SnSi3C4 [P3m1], neutral Sn vacancy, under -1.5% of biaxial strain in the (0001) plane (on the ordered crystal's own axes), 32-atom cell by PBE+D3(BJ) (remark: doubtful: the moment doesn't fit the electron count, so bands are partly filled on this k-mesh) -> total spin magnetic moment of the cell 0.994 μ_B, largest local magnetic moment (spin contribution) 0.325 μ_B
chalcopyrite CuInSe2 [I-42d], (110) surface, 8.2 Å film by DFT (LDA) -> computed energy band gap 0.63 eV [lab value: bulk CuInSe2 (chalcopyrite, I-42d): band gap = 1.05 eV (direct)]
GeO8SiSn2 [No. 47] by MACE-MPA-0 (machine-learned potential) -> atomic volume 10.8 A^3/atom
ordered W0.5Mo0.5Te2 [No. 31], ultrathin sheet, N = 2 layers by r2SCAN+D3(BJ) -> vacuum work function 4.67 eV
Hf2MoO10W [No. 8], point defect V(Hf)× (site 1 of 2), 28 atoms/cell by LDA+U (remark: doubtful: the average over energy may be far from the value at the Fermi level itself, and can even change the other way) -> DOS within ~0.4 eV of EF 0.042 states/eV per atom
diaspore (AlHO2) [No. 62], (110) face, 5.5-Å-thick slab by DFT (PBE) (remark: doubtful: the cells may differ in a second way, such as a distortion that only some of them made, so their differences needn't come from the stated change) -> E_vac − E_VBM 6.95 eV
CdPbTe2 [No. 166] by DFT (PBE) -> isotropic shear modulus μ (Hill approximation) 17.53 GPa, isotropic Young's modulus in the Voigt–Reuss–Hill (VRH) scheme 46.28 GPa, elastic stiffness c11 65.18 GPa, elastic stiffness c12 31.42 GPa, elastic stiffness c13 32.59 GPa, elastic stiffness c33 62.32 GPa
zirconium diarsenide (ZrAs2) [No. 62], point defect Bi(As) (7-fold site), 1 in every 16 substituted by DFT (PBE) -> ΔE_sub 1.34 eV
bcc molybdenum, (001) face, 6.3-Å-thick slab by DFT (r2SCAN) -> nearest-neighbor distance averaged over all atoms 2.597 Å, height difference between the highest and lowest nuclei in the film 4.393 Å, separation of the closest pair of atoms 2.597 Å
TaNb3 [Fm-3m], (110) surface, 7.0 Å film by DFT (PBE) -> specific surface energy 2.17 J/m2
MgSSeZn [No. 156], (11-20) face, 10.1-Å-thick slab by HSE06@PBE -> conduction band minimum below the vacuum level 3.29 eV
diamond (carbon), point defect B(C), 1 in every 54 substituted by PBE+D3 (remark: doubtful) -> total spin magnetic moment of the cell 0.279 μ_B, largest local magnetic moment (spin contribution) 0.019 μ_B
wurtzite aluminum monophosphide [No. 186], (11-20) face, 9.6-Å-thick slab by DFT (PBEsol) -> E_vac − E_VBM 5.81 eV
OTi2Zr [No. 65], (100) face, 9.3-Å-thick slab by DFT (PBE) -> vacuum work function 3.83 eV
ordered Al0.5Ga0.5N [No. 156], (11-20) face, 7.9-Å-thick slab by PET-MAD-S 1.6 (machine-learned potential) -> specific surface energy 2.18 J/m2
AlCoRu [No. 63], (001) face, 10.6-Å-thick slab by DFT (PBEsol) -> vacuum work function 4.83 eV
trigonal elemental selenium [No. 154], point defect H(i)×, 27-atom simulation cell, with respect to the elemental phases by DFT (PBEsol) (remark: doubtful) -> E_form 0.68 eV
hcp elemental cadmium [No. 194], (10-10) face, 5.1-Å-thick slab by DFT (PBEsol) -> DOS within ~0.4 eV of EF 0.387 states/eV per atom
Be2Cd2HgTe5 [No. 160], (11-20) face, 4.3-Å-thick slab by DFT (LDA) -> nearest-neighbor distance averaged over all atoms 2.517 Å, height difference between the highest and lowest nuclei in the film 3.039 Å, separation of the closest pair of atoms 2.315 Å
Ba2SrTi3O9 [Pmm2], neutral Ba vacancy, 30-atom cell by hybrid DFT (HSE06) -> computed maximum gap around the Fermi energy 2.365 eV, computed energy separation between the highest filled and lowest empty states 0.243 eV, largest local magnetic moment (spin contribution) 0.417 μ_B
In3Ga3S3TeSe2, sheet by hybrid DFT (HSE06) (remark: doubtful) -> conduction band minimum below the vacuum level 3.30 eV
ordered Ga0.5Al0.5P [No. 26] by DFT (PBEsol) -> density 3.247 g cm⁻³, nearest-neighbor distance averaged over all atoms 2.357 Å, a 3.851 Å, cell length b 6.657 Å, lattice parameter c 6.331 Å, average nearest-neighbor distance around P (CN = 4) 2.362 Å
aluminium (Al) [No. 139] by DFT (LDA) -> atomic volume 15.7 A^3/atom [lab value: Al (Fm-3m): volume = 16.41 Å³/atom (diffraction)]
Ni2GaAs [Pmn21] by PET-OMat-S (machine-learned potential) -> atomic volume 13.7 A^3/atom
Mg2Zn4S5Se [P3m1], As substituting for S (site 5 of 5), 1 in 15 by DFT (PBE) -> computed maximum gap around the Fermi energy 1.404 eV, computed energy separation between the highest filled and lowest empty states 0.000 eV
PtSn4 [No. 68], (110) face, 8.3-Å-thick slab by PW91 -> computed energy band gap 0.00 eV [lab value: bulk PtSn4 (orthorhombic PtSn4 type, Ccce): band gap = 0 eV (metallic, no gap)]
Li2NbO6Sb [No. 148] by DFT (PBEsol) -> a 5.151 Å, lattice parameter c 13.75 Å
anatase-type tin(IV) oxide by DFT (r2SCAN) -> elastic stiffness c44 40.61 GPa, Voigt-Reuss-Hill Poisson ratio ν_VRH 0.349, longitudinal wave speed cL in a polycrystal 6.253 km/s, vt (polycrystal) 3.008 km/s, Debye temperature from elastic constants 421.8 K [lab value: SnO2 (P42/mnm): Poisson's ratio = 0.291 (polycrystal, 293 K), Debye temperature = 570 K; SnO2 (rutile, P42/mnm): longitudinal speed of sound = 7.02 km/s, transverse speed of sound = 3.84 km/s]
In3La [No. 221], (111) face, 5.4-Å-thick slab by DFT (LDA) -> DOS within ~0.2 eV of EF 0.544 states/eV per atom
Mo2TaW2 [No. 139] by SevenNet-0 (machine-learned potential) -> bulk modulus K 243 GPa
ordered In0.5Ga0.5S [No. 160], point defect V(In)×, 28 atoms/cell by DFT (LDA) (remark: doubtful: the moment doesn't fit the electron count, so bands are partly filled on this k-mesh) -> computed maximum gap around the Fermi energy 0.335 eV, computed energy separation between the highest filled and lowest empty states 0.000 eV
germanium(II) selenide (GeSe), point defect Al(Ge) in a sheet, 25% Al substitution by LDA (VWN) (remark: doubtful) -> total spin magnetic moment of the cell 0.248 μ_B, largest local magnetic moment (spin contribution) 0.059 μ_B